As measured, PtS2 (1T layered, P-3m1) has a band gap of 1.03 eV (few layers, film, 3.8 nm, 77 K, STS). HSE06@PBE predicts that a sheet of 1T-PtS2 [P-3m1] (1 layer) has a calculated band-gap energy of 2.66 eV. PBE gives a neutral Mg-on-Ta antisite (site 1 of 2) in Ta2HfMgO8 [C2] (24-atom supercell) a calculated maximum gap around the Fermi energy of 3.610 eV and a calculated HOMO-LUMO energy gap ΔEHL of 0.000 eV. MACE-MPA-0 (machine-learned potential) gives the Mo5Ti2(100) surface [C2/m] (film thickness 9.8 Å) a surface energy of 2.62 J m⁻². PBEsol gives the SnCoNb half-Heusler(110) surface (film thickness 10.4 Å) a surface energy of 2.37 J m⁻². PET-OMAD-S+D3(BJ) (machine-learned potential) gives YGaIn4N6 [P-3m1] (remark: doubtful: the cell and its end members may not have kept one structure) an alloy formation enthalpy from the P-3m1 parent compounds YIn2N3 and GaIn2N3 of 22.77 meV per atom. In the lab, In2O3 (R-3c) shows a band gap of 3.0 eV (corundum type, approximate). revPBE predicts that corundum-type indium(III) oxide has a calculated band-gap energy of 0.71 eV. PBE gives the (11-20) surface of Ge3C [P3m1] (5.4 Å film) (remark: doubtful: it includes the strain energy of another functional's geometry) a surface energy of 0.47 J m⁻². PBE predicts that zinc metastannate [C2/m] has a formation energy from the elements of -1.50 eV atom⁻¹. r2SCAN gives NiPtGe2 [P21/c] a calculated band-gap energy of 0.00 eV. Experiment gives the (110) surface of InP (F-43m) an electron affinity of 4.4 eV ((110) face, derived from the photoelectric threshold). PBEsol gives the zinc-blende indium phosphide(110) surface [F-43m] (film thickness 8.4 Å) an electron affinity χ of 3.98 eV. LDA predicts that the Cu2ThSi2(100) surface [I4/mmm] (film thickness 6.1 Å) (remark: doubtful: it includes the strain energy of another functional's geometry) has a surface energy of 1.92 J m⁻². WC gives rock-salt hafnium carbide [Fm-3m] a mean atomic volume of 12.3 Å3/atom. rev-vdW-DF2 gives a 2D slab of ordered GeS0.5Se0.5 [P21/m] (thickness 1 layer) a cleavage energy Ecl of 0.50 J m⁻². As measured, CsCdBr3 (P63/mmc) has an optical gap of 4.1 eV (experimental value quoted from earlier work). HSE06@PBE gives cesium cadmium bromide [P63/mmc] a calculated band-gap energy of 4.03 eV. r2SCAN gives the (110) surface of B2 CoFe [Pm-3m] (12.1 Å film) a N(E) within ~0.2 eV of EF of 0.374 states/eV per atom, a DOS spin polarization near EF of -36.31 % and a maximum spin magnetic moment on a single atom of 3.106 Bohr magnetons. HSE06@PBE predicts that a Se substitutional on S (site 3 of 3) in ordered MoS0.75Te1.25 [Cm] (1 out of 6) has a calculated maximum gap around the Fermi energy of 1.009 eV and a calculated HOMO-LUMO energy gap ΔEHL of 1.009 eV. PBE+D3 predicts that the SiAl2(10-10) surface [P-3m1] (film thickness 17.2 Å) has an E_vac − EF of 4.35 eV. optB88-vdW predicts that Pb substituting for Ag (11-fold site) in Ag2CuSn [P21/m] (under -1.2% of biaxial strain in the (001) plane (on the ordered crystal's own axes), 6.25% Pb) has a N(E) within ~0.4 eV of EF of 0.284 states/eV per atom. HSE06+D3(BJ) gives Sc2S2Se [I-4m2] a calculated smallest direct gap of 1.389 eV. PET-OMAD-S (machine-learned potential) gives the NbZrHfN3(010) surface [Imm2] (film thickness 9.0 Å) a surface energy of 1.34 J m⁻². r²SCAN+rVV10 predicts that a neutral missing Mn atom in MnLi2N2 [P-3m1] (45-atom supercell) has a net spin magnetisation per cell of 20 Bohr magnetons and a maximum spin magnetic moment on a single atom of 2.957 Bohr magnetons. LDA gives Al2InGaO6 [R3] a calculated band-gap energy of 3.06 eV. Measurements on MoTe2 (P63/mmc) find an ionisation energy of 4.9 eV ((0001) face, photoemission). rev-vdW-DF2 gives a 2D slab of hexagonal molybdenum ditelluride (thickness 1 layer) an ionization potential of 5.11 eV. Experimentally, Fe2P (P-62m) has a saturation moment per atom of 0.9567 μB (hexagonal Fe2P type, magnetisation). revPBE gives hexagonal diiron phosphide a total magnetic moment per atom of 0.99 Bohr magnetons per atom.